Simulation summary

Calculations on the (001) surface of Na₆Ca(SO₄)₄ (C2) with r²SCAN+rVV10 (remark: from the mean of two faces 0.5 eV apart) yield an ionization potential (semilocal DFT) of 7.67 eV and a semi-local DFT electron affinity (EA) of 1.62 eV. With the study of doping limits (r²SCAN, against HSE06's band edges), we obtain for CaBi₄O₉ (P2/c) an E_pin(p-type) − E_VBM of 1.04 eV. Calculations on orpiment (As₂S₃) with r²SCAN, without spin-orbit coupling, averaged at 300 K, over all directions yield an average hole effective mass of 0.90 m0. Calculations on the (0001) surface of Laves phase Mg₂Ir₃Si with DFT-r2SCAN yield a work function φ of 3.7 eV. Calculations on MgNiAs (F4̄3m) with r²SCAN+rVV10 yield a G of 45 GPa and a Young modulus of 119 GPa. Calculations on CuZn₃S₄ (I4̄2m) with DFT-r2SCAN yield a G of 27 GPa and a Young modulus of 73 GPa. Calculations on BiInS3 (Pnma) with DFT-HSE06 yield a calculated band gap of 2.2 eV. Experimentally, BiInS3 (Pnma) has a band gap of 1.3 eV (film, 500 nm, optical absorption). Calculations on Ti2W3N5 (C2) with DFT-r2SCAN yield a calculated band gap of 0.0 eV. With DFT-r2SCAN, we obtain for CaNi₅Pt₄₂ (C2/m) (remark: the magnetic order is undecided) a net spin moment of 0.0 Bohr magnetons per atom. Calculations on ZrW₃Zn (P4/nmm) with DFT-r2SCAN yield an enthalpy of formation of -0.1 eV per atom. Calculations on a neutral Cd vacancy in K2HgCd2Te4 (Ibam) (Cd-rich) with DFT-r2SCAN yield a defect formation enthalpy ΔH_f of 1.5 eV. Calculations on phosphorus replacing sulfur in CdZn₂BeS₄ (Pmn2₁) with the study of a defect (r²SCAN, against HSE06's band edges, with one trapped carrier's self-interaction removed) yield a defect formation energy at mid-gap under the most favorable growth conditions of 0.90 eV.